First-principles data

[HSE] double perovskite Sr2YTaO6: unit cell dimension a = 5.796 Å, unit-cell parameter b = 5.878 Å, lattice constant c = 10.057 Å, crystallographic angle β = 125.00 deg
[r²SCANh] TbVO4 in I41/amd: unit cell dimension a = 7.140 Å, lattice constant c = 6.278 Å; vs experiment: a = 7.177, c = 6.326 Å (powder)
[PBE+U] CoSb3 in Im-3: unit cell dimension a = 9.112 Å; vs experiment: a = 9.039 Å (skutterudite, 298 K)
[optB88-vdW] LaPd2As2 in I4/mmm: unit cell dimension a = 4.361 Å, lattice constant c = 10.476 Å
[HSE] RuO2 in P42/mnm: unit cell dimension a = 4.497 Å, lattice constant c = 3.096 Å; vs experiment: a = 4.51, c = 3.11 Å (tetragonal)
[GGA-PBEsol] Rb(H2SeO3)(HSeO3) in P212121: unit cell dimension a = 5.915 Å, unit-cell parameter b = 6.256 Å, lattice constant c = 17.748 Å; vs experiment: a = 5.899, b = 6.243, c = 17.909 Å (diffraction, on the paper's own axes)
[BEEF-vdW] Cs2CdGe3S8 in No. 19: unit cell dimension a = 7.618 Å, unit-cell parameter b = 13.367 Å, lattice constant c = 17.500 Å; vs experiment: a = 7.419, b = 12.51, c = 17.084 Å (293 K, diffraction, on the paper's own axes)
[MS2] ZrW2O8 in P213: unit cell dimension a = 9.214 Å; vs experiment: a = 9.155 Å (diffraction)
[HSEsol] γ-Ni31Si12: unit cell dimension a = 6.518 Å, lattice constant c = 12.086 Å; vs experiment: a = 6.667, c = 12.277 Å (γ, Ni31Si12 type)
[GGA-PBEsol] Fe3Al2Si4 in No. 63: unit cell dimension a = 3.628 Å, unit-cell parameter b = 12.112 Å, lattice constant c = 9.980 Å; vs experiment: a = 3.669, b = 12.385, c = 10.147 Å (293 K, diffraction, on the paper's own axes)
[BEEF-vdW] natrotantite (Na2Ta4O11): unit cell dimension a = 6.279 Å, lattice constant c = 36.964 Å; vs experiment: a = 6.208, c = 36.659 Å (hexagonal)
[rev-vdW-DF2] PtSe2 in P-3m1: unit cell dimension a = 3.784 Å, lattice constant c = 4.987 Å; vs experiment: a = 3.72, c = 5.06 Å (CdI2 type (C6))